Within DFT-r2SCAN, CoPtNi2Ag4 (I4mm) is found to have an atomic volume of 14.6 A^3/atom.

Within Vashishta (force field), silicon carbide (SiC) (P3m1) (+1% uniaxial strain along [1-100]) is found to have an atomic volume of 10.3 A^3/atom. As measured, unstrained SiC (R3m) has a volume of 10.36 Å³/atom (diffraction).

Within DFT-r2SCAN, MgTcF6 (R-3) (at 10 GPa) is found to have an atomic volume of 10.5 A^3/atom.

Within DFT-HSE06, Pd7Tl (Fm-3m) is found to have an atomic volume of 15.7 A^3/atom.

Within SevenNet-l3i5 (machine-learned potential), BaZrS₄ (C2/c) is found to have an atomic volume of 31.2 A^3/atom.

Sr₄ZnCdO₆ (C2/m) was studied in DFT-r2SCAN, where its atomic volume equals 15.7 A^3/atom.

Within MS-B86bl, V3Cu (Cmmm) is found to have an atomic volume of 12.9 A^3/atom.

NaCa3Ta4N8 (R-3m) (-0.75% uniaxial strain along [11-20]) was studied in DFT-r2SCAN, where its atomic volume equals 11.9 A^3/atom.